Computed values

1. tetragonal YAg2 [I4/mmm]: DFT (r2SCAN) V/N 21.2 Å³ per atom
2. 1T-TiSe2 [P-3m1]: r2SCAN+D3 incompressibility 38 GPa
3. trippkeite copper(II) metaarsenite: HSEsol, Reuss's bound, as under hydrostatic pressure incompressibility 28 GPa
4. Nd3Te4 [I-43d]: hybrid DFT (HSE06) ΔEf -1.68 eV atom⁻¹
5. C15 ZrV2 [Fd-3m]: DFT (r2SCAN) V/N 17.3 Å³ per atom [experiment: volume 17.23 Å³/atom (diffraction)]
6. orthorhombic chromium monoboride (CrB) [Cmcm]: vdW-DF-cx lattice constant a 2.905 Å, cell parameter along the b axis 7.799 Å, unit-cell parameter c 2.903 Å [experiment: a = 2.978, b = 7.87, c = 2.935 Å (on the paper's own axes)]
7. wurtzite-stannite Cu2CdSiS4: DFT-PBEsol calculated smallest direct gap 1.08 eV [experiment: band gap 2.45 eV (orthorhombic)]
8. corundum-type divanadium trioxide: vdW-DF3-opt2 orientation-averaged shear modulus G 117 GPa, isotropic Young's modulus 302 GPa, Poisson coefficient ν in the isotropic approximation 0.294, elastic stiffness constant C11 355 GPa, elastic stiffness constant C12 154 GPa, elastic stiffness constant C13 197 GPa [experiment: shear modulus 81.2 GPa (α-Al2O3 type (trigonal), single crystal, 298 K, Hill average, ultrasonic pulse), Poisson's ratio 0.294 (α-Al2O3 type (trigonal), single crystal, 298 K, Hill average, ultrasonic pulse), C11 265 GPa (high-temperature metallic phase, 298 K), C12 71 GPa (trigonal, single crystal, 293 K, ultrasonic), C13 148 GPa (trigonal, single crystal, 293 K, ultrasonic)]
9. monoclinic calcium pyrotantalate (Ca2Ta2O7) [C2]: revPBE optical permittivity ε_opt 4.59
10. cubic GaMo4S8 [F-43m]: hybrid DFT (HSE06) calculated smallest direct gap 1.08 eV
11. Heusler Ru2TiSn: PBE0 calculated smallest direct gap 1.30 eV
12. monoclinic Pb7Bi4Se13 [C2/m]: DFT-PBEsol V/N 28.6 Å³ per atom [experiment: volume 28.43 Å³/atom (100 K, diffraction)]
13. α-bismuth orthotantalate: vdW-DF3-opt2 ΔEf -2.40 eV atom⁻¹
14. half-Heusler MnNiSb [F-43m]: BEEF-vdW V/N 17.7 Å³ per atom [experiment: volume 17.29 Å³/atom (diffraction)]
15. rhombohedral chromic bromide: r2SCAN+D3 (remark: D3 may have made this false) ΔEf -1.09 eV atom⁻¹ [experiment: formation enthalpy -427 kJ/mol (298 K)]
16. defect chalcopyrite HgIn2Te4 [I-4]: hybrid DFT (HSE06) lattice constant a 6.353 Å, unit-cell parameter c 12.531 Å [experiment: a = 6.186, c = 12.37 Å (defect chalcopyrite (uncertain), 298 K)]
17. rock-salt HfN [Fm-3m]: AM05 ΔEf -1.79 eV atom⁻¹ [experiment: formation enthalpy -88.2 kcal/mol (B1, 298 K)]
18. NdVO4 [I41/amd]: revPBE+D3 (remark: without LO-TO splitting) highest Γ-point phonon frequency 876 1/cm [experiment: highest zone-centre phonon 871 cm⁻¹ (Raman)]
19. orthorhombic YAu3 [Pmmn]: PBE0 lattice constant a 5.019 Å, cell parameter along the b axis 6.190 Å, unit-cell parameter c 5.116 Å
20. YLF (lithium yttrium tetrafluoride), at the r2SCAN geometry: G0W0 from r2SCAN, plus r2SCAN's shift by spin-orbit coupling calculated E_gap 12.51 eV [experiment: band gap 10.48 eV]
21. D024 TiNi3: DFT (r2SCAN) elastic stiffness constant C33 398 GPa, elastic stiffness constant C44 92.9 GPa, elastic stiffness constant C66 112 GPa
22. shandite-type Co3Sn2S2: r2SCAN+D3 local spin moment on Co 0.43 μB [experiment: ordered moment 0.3 μB (rhombohedral shandite, for Co, earlier transport measurements as cited)]
23. filled skutterudite EuRu4Sb12: LAK net spin moment 0.35 μB per atom [experiment: saturation moment per atom 0.365 μB (filled skutterudite, polycrystal, 2.1 K, saturated above 1 T)]
24. tetragonal zircon bismuth vanadium tetraoxide [I4_1/amd]: BEEF-vdW elastic stiffness constant C33 247 GPa, elastic stiffness constant C44 34.6 GPa, elastic stiffness constant C66 10.4 GPa
25. FeSiO3 [Pbca]: revPBE+D3 (remark: D3 may have made this false; it relaxed far from the starting structure) calculated smallest direct gap 0.24 eV
26. monoclinic Na2CdGe2Se6 [Cc]: DFT-PBEsol ΔEf -0.57 eV atom⁻¹
27. monoclinic chromous fluoride (CrF2) [P2_1/c]: PBE+U lattice constant a 3.652 Å, cell parameter along the b axis 4.758 Å, unit-cell parameter c 5.605 Å, β 121.13 deg [experiment: a = 3.513, b = 4.713, c = 5.565 Å (293 K, powder XRD, on the paper's own axes)]
28. fcc elemental lead: DFT (r2SCAN) V/N 31.2 Å³ per atom [experiment: volume 30.32 Å³/atom (diffraction)]
29. orthorhombic BT4 (BaTi4O9) [Pmmn]: PBE0 calculated E_gap 5.25 eV [experiment: band gap 3.7 eV]
30. tetragonal cobaltous fluoride (CoF2) [P4_2/mnm]: r2SCAN+rVV10 incompressibility 123 GPa [experiment: bulk modulus 110.41 GPa (rutile, 298 K, adiabatic, Hill average from single-crystal elastic constants, ultrasonic pulse)]
31. orthorhombic manganous sulfate (MnSO4) [Cmcm]: revTPSS (remark: in its own antiferromagnetic order) net spin moment 0.00 μB per atom
32. AlB2-type scandium diboride [P6/mmm]: rev-vdW-DF2 ΔEf -0.89 eV atom⁻¹ [experiment: formation enthalpy -307 kJ/mol (AlB2 type, solution calorimetry)]